Within PBE+D3(BJ), RbLaS2 in R-3m (-0.8% uniaxial deformation along [0001]) is found to have an atomic volume of 30 Å³/atom. As measured, unstrained RbLaS2 (R-3m) has a volume of 30.54 Å³/atom (293 K, diffraction).

Within AM05, ordered Cd$_{0.5}$Hg$_{0.5}$Te in Pmc2$_{1}$ (+1.2% uniaxial strain along [100]) is found to have an atomic volume of 35 Å³/atom.

ordered GaSe$_{0.625}$S$_{0.375}$ in P3m1 was studied in PBE+D3(BJ), where its average electron effective mass equals 0.15 m₀.

Within SevenNet-l3i5 (machine-learned potential), BaSrZr2O6 in Amm2 (+1.5% biaxial strain in the (001) plane) is found to have an energy relative to the unstrained structure of 5.766 meV per atom and a half-trace of the in-plane stress tensor (compression negative) of 3.992 GPa.

Within TPSS, WReS2Te2 in P-6m2 (remark: doubtful: it includes the strain energy of another functional's geometry) is found to have a ΔH$_{f}$ of -0.2 eV atom⁻¹.

hexagonal Laves phase Fe$_{2}$Ti (-2% biaxial strain in the (11-20) plane) was studied in MACE-MPA-0 (machine-learned potential), where its energy relative to the unstrained structure equals 8.433 meV per atom and its half-trace of the in-plane stress tensor (compression negative) equals -5.300 GPa.

Al$_{2}$MoTi in Amm2 was studied in SevenNet-l3i5 (machine-learned potential), where its ΔH$_{f}$ equals -0.2 eV atom⁻¹.

GaAlN2 in P3m1 (+0.75% biaxial strain in the (11-20) plane) was studied in PBE (remark: without LO-TO splitting), where its highest phonon wavenumber at q = 0 (without LO–TO splitting) equals 673 cm^-1.

RuAl2 in I4/mmm (+0.5% biaxial strain in the (001) plane) was studied in PBE (remark: without LO-TO splitting), where its highest phonon wavenumber at q = 0 (without LO–TO splitting) equals 439 cm^-1.

TlLiOS in P4/nmm was studied in PBE+D3(BJ), where its D$_{calc}$ equals 6.804 g/cm³, its mean nearest-neighbor separation equals 2.333 Å, its a equals 3.935 Å, its c-axis lattice parameter equals 8.175 Å and its mean distance between the thallium site and the 4 closest atoms equals 2.269 Å.

Cs$_{2}$I$_{6}$Sn double perovskite was studied in PET-MAD-S 1.6 (machine-learned potential), where its Voigt–Reuss–Hill shear modulus equals 4.47 GPa, its E$_{VRH}$ equals 11.68 GPa, its second-order elastic constant C$_{11}$ equals 12.62 GPa, its second-order elastic constant C$_{12}$ equals 8.73 GPa, its second-order elastic constant C$_{44}$ equals 7.72 GPa and its Poisson's ratio from the Hill-averaged bulk and shear moduli equals 0.306.

Al$_{2}$As$_{3}$Ga$_{2}$Sb in Cm was studied in GFN1-xTB (tight binding) (remark: without LO-TO splitting), where its highest phonon wavenumber at q = 0 (without LO–TO splitting) equals 326 cm^-1.

ordered MoS$_{1.5}$Te$_{0.5}$ in Imm2 (+1.6% uniaxial strain along [100], other dimensions held) was studied in LDA, where its directionally averaged hole effective mass (harmonic mean) equals 1.824 m₀.

CuGaPCl in R3m was studied in PBE, where its a equals 3.875 Å, its c-axis lattice parameter equals 19.38 Å, its D$_{calc}$ equals 3.947 g/cm³, its mean nearest-neighbor separation equals 2.304 Å, its minimum distance from P to its nearest neighbors equals 2.201 Å and its longest P–neighbour distance in the first coordination sphere equals 2.329 Å.

Cd$_{2}$MgTe$_{3}$ in I-4m2 was studied in WC, where its theoretical minimum direct band gap equals 1.127 eV.

L10 CoNi was studied in PET-OMat-S (machine-learned potential), where its relative total energy (P2/m phase taken as zero) equals 2.87 meV per atom.

Hf2Zr5N7 in R-3m (-0.75% biaxial strain in the (0001) plane) was studied in SevenNet-0 (machine-learned potential), where its atomic volume equals 12 Å³/atom.

ordered GeS$_{0.375}$Se$_{0.625}$ in C2/m was studied in PBEsol (remark: doubtful: it includes the strain energy of another functional's geometry), where its ΔH$_{f}$ equals -0.2 eV atom⁻¹.

Within LDA, bunsenite (NiO) (+1.5% biaxial strain in the (001) plane) (remark: not the ground state; doubtful) is found to have an atomic volume of 8 Å³/atom. Experimentally, unstrained NiO (Fm-3m) has a volume of 9.11 Å³/atom (diffraction).

Within vdW-DF-cx, InN is found to have an atomic volume of 16 Å³/atom. In the lab, it shows a volume of 15.39 Å³/atom (diffraction).

CrHf$_{2}$N$_{4}$Ti in P2/m was studied in PBEsol (remark: doubtful: it includes the strain energy of another functional's geometry), where its ΔH$_{f}$ equals -1.6 eV atom⁻¹.

An atomically thin sheet of VReS4 (with the lattice vectors of WReS4) was studied in WC, where its theoretical minimum direct band gap equals 1.193 eV.

ordered Zr$_{0.5}$Ti$_{0.5}$N in R-3m was studied in PBEsol, where its atomic volume equals 11 Å³/atom.

Within PBE+D3(BJ), HgSTeZn in P3m1 is found to have an atomic volume of 27 Å³/atom.

AlIn$_{2}$O$_{6}$Y in R3 (+1.6% uniaxial strain along [0001]) was studied in AM05, where its theoretical band gap equals 2.4 eV.

Within MACE-MPA-0+D3(BJ) (machine-learned potential), Ba$_{2}$HfO$_{6}$Zr in P4/mmm is found to have an atomic volume of 15 Å³/atom.

Within LDA, a two-dimensional (2D) nanosheet of PtS$_{4}$Sn is found to have a theoretical minimum direct band gap of 1.692 eV.

WVN2 in P4/mmm (at 2.5 GPa) was studied in LDA, where its average DOS within approximately ±0.2 eV of the Fermi level equals 0.686 states/eV per atom.

Within LDA, CdPbTe$_{2}$ in P-6m2 is found to have an atomic volume of 38 Å³/atom.

hexagonal-diamond Ge in P63/mmc (-2.25% uniaxial strain along [11-20]) was studied in PBEsol, where its atomic volume equals 22 Å³/atom. Experiment gives unstrained Ge (Fd-3m) a volume of 22.63 Å³/atom (diffraction).

LaNbO$_{4}$ in Pmn2$_{1}$ was studied in PBEsol, where its ΔH$_{f}$ equals -3.0 eV atom⁻¹.

Mn$_{4}$N in Pm-3m was studied in PBEsol (remark: doubtful), where its average DOS within approximately ±0.2 eV of the Fermi level equals 0.951 states/eV per atom, its spin polarization near E$_{F}$ equals 59.39 % and its largest atomic spin magnetic moment equals 2.967 Bohr magnetons. Experimentally, Mn4N (Pm-3m) has an ordered moment of 3.9 μB (for Mn, corner Mn site).